Simulation summary

According to LDA, ZrHf<sub>3</sub>C (Pm-3m, #221) (remark: without LO-TO splitting) has a maximum zone-center phonon frequency (no LO-TO splitting) of 523 cm-1.
At the PBEsol level, 3R-copper(I) aluminate shows an E<sub>f</sub> of -2.1 eV per atom.
According to r2SCAN, Ni3Sn (P63/mmc) has a volume of 13 A^3/atom. Experiment gives Ni3Sn (P63/mmc) a volume of 12.89 Å³/atom (diffraction).
According to r2SCAN+rVV10, zinc diarsenide (I4<sub>1</sub>22, #98) has a volume of 21 A^3/atom. As measured, ZnAs2 (P21/c) has a volume of 23.29 Å³/atom (diffraction).
At the MACE-MPA-0 (machine-learned potential) level, ordered Al<sub>0.5</sub>In<sub>0.5</sub>P<sub>0.25</sub>As<sub>0.25</sub>Sb<sub>0.5</sub> (Fmm2, #42) shows a wavenumber of the lowest-lying optical phonon at the Brillouin zone centre (negative if imaginary) of 59.35 cm-1.
At the HSE06 level, V<sub>2</sub>SiO<sub>5</sub> (I4<sub>1</sub>/amd, #141) (-4.5% uniaxial strain along [001], other dimensions held) (remark: doubtful) shows a calculated electronic band gap of 2.0 eV.
According to PET-OMat-S (machine-learned potential), KNaZn2As2 (P-3m1) has an E<sub>f</sub> of -0.4 eV per atom.
At the mBEEF level, CdSrCs<sub>2</sub>Br<sub>6</sub> (Fm-3m, #225) shows an electron effective mass of 0.40 mₑ.
At the r2SCAN level, GaIn<sub>2</sub>NaBr<sub>4</sub> (P2/m, #10) shows an electron effective mass of 0.31 mₑ.
At the rVV10 level, PdTeIBr (P2<sub>1</sub>/m, #11) shows a bulk modulus B of 29 GPa.
According to PBEsol, CoAg<sub>3</sub> (I4/mmm, #139) (remark: not the ground state) has a polycrystalline P-wave velocity of 4.194 km s⁻¹, a polycrystalline shear wave velocity of 1.975 km s⁻¹ and a Debye temperature from elastic constants of 266.7 K.
According to HSE06, D022 Pd<sub>3</sub>V (I4/mmm, #139) (+2% biaxial strain in the (001) plane) (remark: doubtful: the cells may be in different spin or electronic states, so their differences needn't come from the stated change) has a volume of 15 A^3/atom. Measurements on unstrained Pd3V (I4/mmm) find a volume of 14.34 Å³/atom (diffraction).
According to PET-OMat-S+D3(BJ) (machine-learned potential), Al3GaTe2SeS (Cm) has a Voigt–Reuss–Hill shear modulus of 14.98 GPa, a Young's modulus E in the Hill approximation of 37.69 GPa, a frequency of the highest optical mode at Γ in the computed cell of 445.2 cm-1 and a Poisson's ratio (Voigt–Reuss–Hill average) of 0.258.
According to LDA, B<sub>4</sub>Se<sub>4</sub>ClF<sub>3</sub> (Amm2, #38) has an E<sub>f</sub> of -1.0 eV per atom.
At the r2SCAN level, Al4BNPAs3 (Cm) (remark: doubtful: the gap is so narrow that the bands may be inverted) shows an electron effective mass of 0.46 mₑ.
According to PBEsol, SnNb<sub>2</sub>S<sub>6</sub> (P-3m1, #164) (remark: doubtful: it includes the strain energy of another functional's geometry) has an E<sub>f</sub> of -0.8 eV per atom.
According to r2SCAN+rVV10, CrPbInF<sub>6</sub> (P3, #143) has a wavenumber of the lowest-lying optical phonon at the Brillouin zone centre (negative if imaginary) of 47.83 cm-1.
At the HSE06 level, PbIrScMg (F-43m, #216) (on the lattice of MgScIrSn) shows a calculated electronic band gap of 0.7 eV.
At the PET-OMat-S (machine-learned potential) level, Hf2Cr3Mn (R-3m) (+1.2% uniaxial strain along [11-20]) shows a volume of 15 A^3/atom.
According to BLYP, TiAg2Sb (P4/mmm) (on the lattice of TiCu2Sb) has a calculated electronic band gap of 0.0 eV.
At the PBEsol level, ZrK<sub>2</sub>TeO<sub>6</sub> (Fm-3m, #225) shows an electron effective mass of 0.41 mₑ.
At the PBEsol level, AlTlZnSe<sub>3</sub>Te (P1, #1) (-0.5% biaxial strain in the (001) plane) (remark: without LO-TO splitting) shows a maximum zone-center phonon frequency (no LO-TO splitting) of 349 cm-1.
According to PBEsol, NaAgF2 (P21/m) (+2% uniaxial strain along [100], other dimensions held) has a wavenumber of the lowest-lying optical phonon at the Brillouin zone centre (negative if imaginary) of 55.26 cm-1.
At the r2SCAN level, strontia (P6<sub>3</sub>/mmc, #194) (started as P63/mmc) shows a calculated electronic band gap of 3.0 eV. In the lab, SrO (Fm-3m) shows a band gap of 5.7 eV.